Calculations on AgInSSe (I212121) with DFT (PBE) yield a volume of 27.0 Å³ per atom.
With MACE-MPA-0+D3(BJ) (machine-learned potential), we obtain for W4S5Te3 (Cm) (-1.2% biaxial strain in the (100) plane) a volume of 19.8 Å³ per atom.
Calculations on Nb2SeTe3 (P3m1) with PBE+D3(BJ) yield a volume of 24.4 Å³ per atom.
Calculations on SbFeAl2O6 (R3) with PBE+U yield a volume of 10.7 Å³ per atom.
With PET-MAD-S 1.6 (machine-learned potential), we obtain for CPTiW (P-6m2) a volume of 12.4 Å³ per atom.
Calculations on ordered Ba0.5Sr0.5TiO3 (Amm2) with r2SCAN meta-GGA yield a volume of 12.5 Å³ per atom.
Calculations on NbTa2Si6 (C2/m) with PET-MAD-S 1.6 (machine-learned potential) yield a volume of 14.4 Å³ per atom.
In experiments on NTi (Fm-3m), the volume is 9.49 Å³/atom (diffraction). Calculations on rock-salt NTi with SevenNet-0 (machine-learned potential) yield a volume of 9.6 Å³ per atom.
Calculations on In2Ga6Se5S3 (P3m1) (at 1.5 GPa) with PBE+D3(BJ) yield a volume of 23.6 Å³ per atom.
Calculations on GaIn2 (Fmmm) (Fmm2 order) with SevenNet-0 (machine-learned potential) yield a volume of 25.0 Å³ per atom.
Calculations on AgCu2In (F-43m) with DFT (PBE) yield a volume of 16.0 Å³ per atom.
Calculations on Co4Si4TaZr (C2/m) with DFT (PBEsol) yield a volume of 12.8 Å³ per atom.